Calculated properties

[PET-OMat-S (machine-learned potential)] Cr3VB2 (Fmm2), under uniaxial strain of +0.8% in the [001] direction: volume per atom = 10 Å³/atom
[rigid-ion Morse (force field)] Zn2SiO4 (Pbam): volume per atom = 9 Å³/atom [experiment: Zn2SiO4 (R-3): volume 12.42 Å³/atom (diffraction)]
[DFT-r2SCAN] wurtzite BeO (remark: without LO-TO splitting): maximum zone-center phonon frequency (no LO-TO splitting) = 890 cm^-1 [experiment: highest zone-centre phonon 1097 cm⁻¹ (bromellite, Raman)]
[r2SCAN+D3(BJ)] Al3Ga3TeSe2S3 (P31m), +2% equibiaxial strain in (0001): min. optical phonon freq. at Γ (imag. as negative) = 69.72 cm^-1
[optPBE-vdW] InCoMn2 (F-43m), (111) biaxial strain, ε∥ = -1.5%, ε⊥ = 0 (remark: not the ground state): D(E) averaged from about 0.2 eV below to about 0.2 eV above EF = 0.879 states/eV per atom, mean magnitude of the group velocity on the Fermi surface = 2.641 10⁵ m/s, spin polarization near the Fermi level = -41.59 %, maximum site-projected spin moment = 3.344 μB, elastic strain energy = 6.465 meV atom⁻¹, mean biaxial stress (tension positive) = -4.311 GPa
[MACE-MPA-0 (machine-learned potential)] PdIrGe4 (P4/mmm): ΔEf = -0.2 eV/atom
[HISS] Sc2Y2Se3S (Pm), -3% equibiaxial strain in (001): computed bandgap = 0.0 eV
[TASK] Zn3BeS4 (P-4m2): hole conductivity effective mass (directional harmonic mean) = 0.484 mₑ
[DFT-PBEsol] ordered Cs0.25K0.75H (I4/mmm), +2.4% equibiaxial strain in (001): min. optical phonon freq. at Γ (imag. as negative) = 57.91 cm^-1, average high-frequency dielectric constant = 2.945, long-wavelength refractive index n∞ averaged over polarisation directions = 1.716, Δn (ne − no) = -0.008
[HISS] B20 AlPt, under uniaxial strain of +3.6% in the [111] direction: D(E) averaged from about 0.2 eV below to about 0.2 eV above EF = 0.150 states/eV per atom, elastic strain energy = 12.96 meV atom⁻¹, uniaxial stress (tension positive) = 7.939 GPa
[HISS] SnZrS2Se2 (C2/m): computed bandgap = 1.1 eV
[MACE-MPA-0 (machine-learned potential)] AgNiCo (Imm2), with the lattice vectors of CoNiCu (remark: without LO-TO splitting): maximum zone-center phonon frequency (no LO-TO splitting) = 310 cm^-1